Mg4SSe3 [Cc] was studied in PBE (remark: doubtful: it includes the strain energy of another functional's geometry), where its energy of formation equals -1.27 eV per atom.

Within MACE-MPA-0+D3(BJ) (machine-learned potential), monoclinic Mo4SSeTe6 [Pm, monoclinic] (+0.5% axial strain in the [010] direction) is found to have a volume of 23.3 Å³ per atom.

trigonal HgCd3S3Se [P3m1, trigonal] (+2.4% shear, axes [1-100] and [11-20]) was studied in Stillinger-Weber (force field), where its energy relative to the unstrained cell equals 1.628 meV/atom and its shear stress equals 0.838 GPa.

Within PBE, Cd2ZnTe3 [P3m1] is found to have a shear modulus (Hill average) of 15.75 GPa, a Young's modulus (Hill average) of 41.48 GPa, an elastic constant C11 of 61.12 GPa, an elastic constant C12 of 26.51 GPa and an elastic constant C13 of 23.98 GPa.

Within PBEsol, rhombohedral AlIn2ScO6 [R3, rhombohedral] (+3% uniaxial deformation along [1-100], cell otherwise fixed) (remark: doubtful: the differences between the cells may be largely numerical noise or rounding) is found to have a mean electron mass of 0.31 electron masses.

Within PBEsol, rhombohedral zinc silicon phosphide [R3m, rhombohedral] is found to have a volume of 18.9 Å³ per atom.

Within PBEsol, cubic Be4Te3Se [P-43m, cubic] is found to have an energy of formation of -0.43 eV per atom.

Within PBE, trigonal CdPb2S3 [P-3m1, trigonal] is found to have an elastic Debye temperature of 205.3 K.

Within PBE, GaAlSb2 [R3m] is found to have a mean electron mass of 0.04 electron masses.

cubic ZnBa2TeO6 [Fm-3m, cubic] (+2% biaxial (001) strain at constant perpendicular cell length) was studied in PBEsol (remark: doubtful), where its hole mass (harmonic mean over directions) equals 1.143 m_e.

ScAl3O6 [P-3m1] (-2% biaxial strain in the (0001) plane) was studied in PET-MAD-S 1.6 (machine-learned potential), where its energy relative to the unstrained cell equals 11.89 meV/atom and its mean in-plane stress, positive in tension equals -10.24 GPa.

monoclinic Ni4Fe3Mn [P2/m, monoclinic] (under biaxial strain of -0.75% in the (001) plane) was studied in PBEsol, where its lattice constant a equals 4.285 Å, its lattice constant b equals 2.443 Å, its lattice constant c equals 8.223 Å, its density equals 8.930 g/cm³, its mean distance to the nearest neighbour equals 2.443 Å and its shortest distance from Mn to its first shell of neighbours equals 2.443 Å.

Within PBE, tetragonal Al2YLaO6 [I-42m, tetragonal] (under 1.5 GPa pressure) is found to have a mean electron mass of 0.66 electron masses.

Ag4AsI [I4/mmm] was studied in revTPSS, where its volume equals 22.4 Å³ per atom.

rock salt germanium selenide was studied in PBEsol, where its longitudinal speed of sound in a polycrystal equals 4.790 km/s, its transverse speed of sound in a polycrystal equals 2.930 km/s and its elastic Debye temperature equals 346.7 K.

When unstrained MgSiO3 (R-3) is measured, the volume is 8.75 Å³/atom (diffraction). Within r²SCAN, akimotoite (MgSiO3) [R-3] (+1.5% biaxial strain in the (0001) plane) is found to have a volume of 8.9 Å³ per atom.

Within LDA, cubic potassium hexabromoselenate [Fm-3m, cubic] (+2% uniaxial deformation along [110], cell otherwise fixed) is found to have a mean distance to the nearest neighbour of 2.777 Å, a shortest distance from Se to its first shell of neighbours of 2.549 Å and a longest distance from Se to its first shell of neighbours of 2.552 Å.

Within PBE+D3(BJ), trigonal Mo2Se3Te [P3m1, trigonal] (under biaxial strain of +0.75% in the (0001) plane) is found to have a strain normal to the (0001) plane of -0.310 %.

In the lab, unstrained Cu2O (cuprite, Pn-3m) shows a highest zone-centre phonon of 605 cm⁻¹ (single crystal, infrared reflectance with Kramers-Kronig transformation). Cu2O [Pn-3m] (+2% uniaxial strain along [111]) was studied in PET-OMat-S (machine-learned potential) (remark: without LO-TO splitting), where its top optical phonon equals 640 cm⁻¹.

tetragonal Pd4Se [P-421c, tetragonal] (under biaxial strain of +0.5% in the (001) plane) was studied in PET-OMAD-S (machine-learned potential), where its volume equals 15.4 Å³ per atom.

Within PET-MAD-S 1.6 (machine-learned potential), trigonal Sn2InAu [P-3m1, trigonal] is found to have a lowest optical phonon at the zone centre (negative if imaginary) of 58.10 cm⁻¹.

A free-standing 2D crystal of indium monosulfide (uniaxial ε = +3% along the shortest lattice translation) was studied in PET-OMAD-S (machine-learned potential), where its energy relative to the unstrained cell equals 4.066 meV/atom and its uniaxial stress, positive in tension equals 1.371 N/m.

Ta [Im-3m] was studied in LDA+SOC, where its density of states within about 0.2 eV of the Fermi level equals 1.431 states/eV per atom and its mean Fermi velocity equals 5.719 10⁵ m/s.

Within PET-OMat-S (machine-learned potential), orthorhombic PdPtFe2 [Pmm2, orthorhombic] is found to have a shear modulus (Hill average) of 67.78 GPa, a Young's modulus (Hill average) of 172.7 GPa, a Poisson's ratio (Hill average) of 0.274, a longitudinal speed of sound in a polycrystal of 4.199 km/s, a transverse speed of sound in a polycrystal of 2.343 km/s and an elastic Debye temperature of 323.1 K.